Computed values

When Al2AsN (Cm) ((010) biaxial strain, ε = -0.5%) is calculated with optB88-vdW, the electronic density of states near the Fermi level (within about 0.2 eV) is 0.025 states/eV per atom.
We ran r2SCANh on rhombohedral BTO (-1.6% uniaxial deformation along [0001]) and found that its theoretical Eg^dir is 3.684 eV. As measured, unstrained BaTiO3 (tetragonal, P4mm) has a smallest direct gap of 3.05 eV (single crystal, 298 K, from k^2 extrapolation, optical absorption edge).
When a sheet of Ga4Se3S (-0.5% biaxial strain in its plane) is calculated with HSEsol, the electron affinity is 3.44 eV.
We ran MACE-MPA-0 (machine-learned potential) on HfZr2Ti3N6 (Cm) ((001) biaxial strain, ε = +3%) and found that its mean atomic volume is 11.3 Å³ per atom.
When Ba6In5N (R-3c) (-3.6% biaxial strain in the (11-20) plane) is calculated with DFT-PBE, the c-axis length is 43.06 Å, the theoretical density is 5.514 g/cc, the mean distance to the closest neighbouring atom is 2.872 Å, the minimum first-shell distance around N is 2.714 Å, the distance from nitrogen to the furthest atom in its first coordination sphere is 2.808 Å and the out-of-plane strain ε⊥ for the (11-20) orientation is 3.527 %. In experiments on unstrained Ba6In5N (R-3c), a = 8.234, c = 44.12 Å (293 K, diffraction).
We ran DFT-PBEsol on hexagonal Y2O2S (P-3m1) (remark: without LO-TO splitting) and found that its highest optical phonon frequency at Γ is 461 1/cm.
When CsYHgSe3 (Cmcm) ((001) biaxial strain, ε = +1%) is calculated with DFT (LDA), the harmonic mean of the directional hole effective masses is 0.373 m_0, the ΔE vs. the undeformed cell is 1.229 meV atom⁻¹ and the average in-plane stress (σxx + σyy)/2 (tensile > 0) is 0.659 GPa.
We ran DFT (LDA) on ordered TiGa0.5Al0.5 (P4/mmm) and found that its frequency of the lowest Γ-point optical mode (negative values denote imaginary frequencies) is 158.8 1/cm.